With r2SCAN+U, quasi-harmonic to first order, we obtain for CaCrO3 (Pnma) an orientation-averaged CLTE at 300 K calculated with r²SCAN+U of 8.8 ppm/°C, a r²SCAN+U average coefficient of linear thermal expansion between 300 and 1000 K of 10.5 ppm/°C, a Grüneisen γ (r²SCAN+U, 300 K) of 1.636 and an isochoric thermal pressure coefficient γ$_V$ at 300 K from r2SCAN with a Hubbard U correction of 4.95 MPa/K. With r2SCAN+U, quasi-harmonic to first order, we obtain for As2 Ni3 O8 (Cmce) an orientation-averaged CLTE at 300 K calculated with r²SCAN+U of 7.3 ppm/°C, a r²SCAN+U average coefficient of linear thermal expansion between 300 and 1000 K of 8.8 ppm/°C, a Grüneisen γ (r²SCAN+U, 300 K) of 1.122 and an isochoric thermal pressure coefficient γ$_V$ at 300 K from r2SCAN with a Hubbard U correction of 3.21 MPa/K. Calculations on Mn3 Ni1 O12 Y4 (P$\bar{1}$) with r2SCAN+U, quasi-harmonic to first order yield an orientation-averaged CLTE at 300 K calculated with r²SCAN+U of 8.0 ppm/°C, a r²SCAN+U average coefficient of linear thermal expansion between 300 and 1000 K of 9.27 ppm/°C, a Grüneisen γ (r²SCAN+U, 300 K) of 1.47 and an isochoric thermal pressure coefficient γ$_V$ at 300 K from r2SCAN with a Hubbard U correction of 4.27 MPa/K. Calculations on Ni1 O4 W1 (P2/c) with r2SCAN+U, quasi-harmonic to first order yield an orientation-averaged CLTE at 300 K calculated with r²SCAN+U of 6.9 ppm/°C, a r²SCAN+U average coefficient of linear thermal expansion between 300 and 1000 K of 8.2 ppm/°C, a Grüneisen γ (r²SCAN+U, 300 K) of 1.24 and an isochoric thermal pressure coefficient γ$_V$ at 300 K from r2SCAN with a Hubbard U correction of 3.50 MPa/K. Calculations on Cr2 O5 Ti1 (Cmcm) with r2SCAN+U, quasi-harmonic to first order yield an orientation-averaged CLTE at 300 K calculated with r²SCAN+U of 4.8 ppm/°C, a r²SCAN+U average coefficient of linear thermal expansion between 300 and 1000 K of 6.3 ppm/°C, a Grüneisen γ (r²SCAN+U, 300 K) of 0.992 and an isochoric thermal pressure coefficient γ$_V$ at 300 K from r2SCAN with a Hubbard U correction of 2.65 MPa/K. With r2SCAN+U, quasi-harmonic to first order, we obtain for gamma-Fe$_2$SiO$_4$ an orientation-averaged CLTE at 300 K calculated with r²SCAN+U of 6.5 ppm/°C, a r²SCAN+U average coefficient of linear thermal expansion between 300 and 1000 K of 7.9 ppm/°C, a Grüneisen γ (r²SCAN+U, 300 K) of 1.28 and an isochoric thermal pressure coefficient γ$_V$ at 300 K from r2SCAN with a Hubbard U correction of 3.80 MPa/K. Measurements on it find a Grüneisen parameter of 1.29 (spinel, thermodynamic, from measured Cp). Measurements on Fe2SiO4 (Pnma) find a linear thermal expansion coefficient of 8.7 10⁻⁶/K (single crystal, 298 K, dilatometry). Calculations on murdochite-type Ni$_6$MnO$_8$ with r2SCAN+U, quasi-harmonic to first order yield an orientation-averaged CLTE at 300 K calculated with r²SCAN+U of 9.1 ppm/°C, a r²SCAN+U average coefficient of linear thermal expansion between 300 and 1000 K of 10.6 ppm/°C, a Grüneisen γ (r²SCAN+U, 300 K) of 1.47 and an isochoric thermal pressure coefficient γ$_V$ at 300 K from r2SCAN with a Hubbard U correction of 4.88 MPa/K. With r2SCAN+U, quasi-harmonic to first order, we obtain for antifluorite Na$_2$O an orientation-averaged CLTE at 300 K calculated with r²SCAN+U of 26.0 ppm/°C, a Grüneisen γ (r²SCAN+U, 300 K) of 1.49 and an isochoric thermal pressure coefficient γ$_V$ at 300 K from r2SCAN with a Hubbard U correction of 3.90 MPa/K. With r2SCAN+U+rVV10, quasi-harmonic to first order, we obtain for Br3 K1 Mn1 (Pnma) an orientation-averaged CLTE at 300 K calculated with r²SCAN+U of 29.4 ppm/°C, a Grüneisen γ (r²SCAN+U, 300 K) of 1.46 and an isochoric thermal pressure coefficient γ$_V$ at 300 K from r2SCAN with a Hubbard U correction of 2.08 MPa/K. With r2SCAN+U+rVV10, quasi-harmonic to first order, we obtain for Br3 Mn1 Rb1 (P6$_3$cm) an orientation-averaged CLTE at 300 K calculated with r²SCAN+U of 34.9 ppm/°C, a Grüneisen γ (r²SCAN+U, 300 K) of 1.47 and an isochoric thermal pressure coefficient γ$_V$ at 300 K from r2SCAN with a Hubbard U correction of 1.92 MPa/K. Calculations on Mg2NiTa2O8 (C2/c) with r2SCAN+U, quasi-harmonic to first order yield an orientation-averaged CLTE at 300 K calculated with r²SCAN+U of 7.4 ppm/°C, a r²SCAN+U average coefficient of linear thermal expansion between 300 and 1000 K of 8.9 ppm/°C, a Grüneisen γ (r²SCAN+U, 300 K) of 1.217 and an isochoric thermal pressure coefficient γ$_V$ at 300 K from r2SCAN with a Hubbard U correction of 3.40 MPa/K. Calculations on Cr4 S8 Si1 (F$\bar{4}$3m) with r2SCAN+U, quasi-harmonic to first order yield an orientation-averaged CLTE at 300 K calculated with r²SCAN+U of 9.1 ppm/°C, a r²SCAN+U average coefficient of linear thermal expansion between 300 and 1000 K of 10.1 ppm/°C, a Grüneisen γ (r²SCAN+U, 300 K) of 0.95 and an isochoric thermal pressure coefficient γ$_V$ at 300 K from r2SCAN with a Hubbard U correction of 1.81 MPa/K.